DFT results

Calculations on Ta4MoSi3 in Cmmm (at 2 GPa) with MACE-MPA-0 (machine-learned potential) yield a volume of 15.3 Å³/atom.

Calculations on Co<sub>2</sub>NiRu<sub>3</sub>TiW in I2<sub>1</sub>2<sub>1</sub>2<sub>1</sub>, #24 (at 4 GPa) with MACE-MPA-0 (machine-learned potential) yield a volume of 12.9 Å³/atom.

With DFT-PBEsol, we obtain for Lu<sub>6</sub>N<sub>2</sub>O<sub>3</sub> in C2/m, #12 a volume of 14.0 Å³/atom.

Calculations on cubic Laves phase EuRh<sub>2</sub> (-1.2% biaxial strain in the (001) plane) with BEEF-vdW yield a volume of 18.8 Å³/atom. In the lab, unstrained EuRh2 (Fd-3m) shows a volume of 17.73 Å³/atom (diffraction).

With DFT (LDA), we obtain for ScGeSbSe4 in R3m a volume of 23.3 Å³/atom.

With DFT-PBEsol, we obtain for Mg<sub>2</sub>OSc<sub>6</sub> in Fm-3m, #225 (at 6 GPa) a volume of 18.8 Å³/atom.

With SCAN+rVV10, we obtain for HgTe<sub>2</sub>Zn in P2<sub>1</sub>/m, #11 a volume of 30.8 Å³/atom.

With r2SCAN+rVV10, we obtain for Mo<sub>4</sub>S<sub>3</sub>SeTe<sub>4</sub> in P3m1, #156 (+3% biaxial strain in the (0001) plane) a volume of 22.9 Å³/atom.

Calculations on gamma-trisilicon tetranitride (+1.5% biaxial strain in the (111) plane) with TM yield a volume of 8.5 Å³/atom. In the lab, unstrained Si3N4 (P63/m) shows a volume of 10.39 Å³/atom (200 K, diffraction).

With vdW-DF3-opt1, we obtain for hexagonal SrNiO3 in P63/mmc a volume of 11.7 Å³/atom.

With HSE12, we obtain for In8As7Sb in P-4m2 a volume of 29.0 Å³/atom.

Calculations on PPbPd<sub>5</sub> in P4/mmm, #123 with vdW-DF3-opt2 yield a volume of 16.2 Å³/atom.

With PBEsol+SOC, we obtain for Bi<sub>2</sub>Zn in P6/mmm, #191 a volume of 28.1 Å³/atom.

With SevenNet-0 (machine-learned potential), we obtain for AuF<sub>6</sub>Rb in R-3, #148 a volume of 17.8 Å³/atom.

With DFT-PBEsol, we obtain for AlAsInP in Pmm2, #25 (+3% uniaxial strain along [001]) a volume of 24.3 Å³/atom.

With rev-vdW-DF2, we obtain for TiMo2SSe5 in P3m1 a volume of 20.1 Å³/atom.